First-principles data

Task: estimate the SevenNet-l3i5 (machine-learned potential) result for nickel monosilicide in Cmmm, orthorhombic (remark: doubtful: it relaxed to a cell whose proportions differ from the given one's by over 8%).
Answer: average volume per atom 11.3 A^3/atom
Experimentally, NiSi (Pnma) has a volume of 12.10 Å³/atom (diffraction).

Q: What does WC give for BiPd intermetallic in Cmc21, orthorhombic (+0.8% biaxial strain in the (100) plane)?
A: The DOS near EF (about ±0.4 eV) is 0.444 states/eV per atom.

Task: estimate the SevenNet-l3i5 (machine-learned potential) result for the gallium aluminum phosphide GaAlP2 in P3m1, trigonal.
Answer: E_form -0.53 eV atom⁻¹

Task: estimate the PBE+D3(BJ) result for the mercury zinc sulfide HgZnS2 in P3m1, trigonal (+1% biaxial strain in the (10-10) plane).
Answer: lowest optical phonon frequency at Γ (imaginary shown as negative) 25.83 cm^-1